| formula | space group | case | theory | V/N [Å3/atom] | lab value |
|---|---|---|---|---|---|
| CoSe | P63/mmc | at 3 GPa | GGA-PBEsol | 14 | CoSe (P63/mmc) at ambient pressure: volume = 15.12 Å³/atom (diffraction) |
| BaCa2O12SrTi4 | I4/mmm, No. 139 | - | rigid-ion Morse (force field) | 12 | - |
| Ag2NiPd | Pmmm, No. 47 | - | GGA-PBE | 15 | - |
| Cd2HgS2Te | P3m1, No. 156 | - | GGA-PBE | 30 | - |
| AlCuRu | F-43m, No. 216 | +3% isotropic strain within the (111) plane | PET-MAD-S 1.6 (machine-learned potential) | 15 | - |
| alpha-BaO8P2Sn | - | - | GGA-PBEsol | 14 | volume = 14.13 Å³/atom (293 K, diffraction) |
| ε-FeSi | - | - | LAK | 11 | - |
| Ge2SbTe5Ti | P3m1, No. 156 | uniaxial [11-20] strain of -3% | rev-vdW-DF2 | 28 | - |
| YNbO4 | P-4m2 | - | r²SCAN | 11 | YNbO4 (C2/c): volume = 12.22 Å³/atom (diffraction) |
| MnPtTe2 | P-3m1, No. 164 | - | MACE-MPA-0 (machine-learned potential) | 23 | - |
| O2Ta | P6_3/mmc, No. 194 | - | r2SCAN+D3(BJ)-ATM | 12 | O2Ta (I41/a): volume = 11.31 Å³/atom (diffraction) |
| ordered Ge0.5Si0.5C | P3m1, No. 156 | - | LDA | 11 | - |
| Si4TaV | C2/m, No. 12 | - | SevenNet-0 (machine-learned potential) | 14 | - |
| CN4Nb4Ta | P3m1, No. 156 | - | GGA-PBE | 11 | - |
| β-N4Si3 | - | - | PET-OMat-S (machine-learned potential) | 11 | volume = 10.39 Å³/atom (200 K, diffraction) |
| Li2AuSn | F-43m | at 6 GPa | SCAN | 15 | Li2AuSn (F-43m) at ambient pressure: volume = 16.68 Å³/atom (diffraction) |
| Au2P3 | C2/m, No. 12 | uniaxial [010] strain of +0.8% | GGA-PBEsol | 19 | unstrained Au2P3 (C2/m): volume = 18.77 Å³/atom (diffraction) |
| Fe2I2OSe | P4mm, No. 99 | - | GGA-PBE | 23 | - |
| CZr | R3m, No. 160 | - | PET-MAD-S 1.6 (machine-learned potential) | 16 | CZr (Fm-3m): volume = 12.98 Å³/atom (298 K, diffraction) |
| Ti2W2AlC3 | P3m1 | -2% uniaxial strain along [0001] | r²SCAN | 12 | - |
| MoS8VW2 | Pmm2, No. 25 | -2% isotropic strain within the (010) plane | GFN1-xTB (tight binding) | 16 | - |
| Al6Ni2Ti3W | P2/m, No. 10 | - | PET-OMat-S (machine-learned potential) | 15 | - |
| Ni | - | - | GGA-PBEsol | 10 | volume = 10.94 Å³/atom (diffraction) |
| W3MoSe8 | P-6m2 | - | GFN1-xTB (tight binding) | 19 | - |
| O4TiV | Pc, No. 7 | uniaxial [001] strain of +0.5% | MACE-MPA-0 (machine-learned potential) | 11 | - |
| ordered Si0.5Ge0.375Sn0.125 | Cm, No. 8 | uniaxial [010] strain of +2.4% | GFN1-xTB (tight binding) | 24 | - |
| GeK2O4Sn | C2, No. 5 | - | GGA-PBEsol | 17 | - |
| ordered ZnS0.25Se0.75 | Cm, No. 8 | - | MACE-MPA-0 (machine-learned potential) | 23 | - |
| Mo4SSe4Te3 | P3m1, No. 156 | - | PBE+D3(BJ) | 21 | - |
| Co2FePt | Pmm2, No. 25 | - | GGA-PBEsol | 12 | - |
| rock-salt HRb | Fm-3m, No. 225 | - | PET-MAD-S 1.6 (machine-learned potential) | 27 | volume = 27.50 Å³/atom (diffraction) |
| ordered Ga0.8Al0.2As | Imm2, No. 44 | uniaxial [100] strain of -2.25% | SevenNet-0 (machine-learned potential) | 24 | - |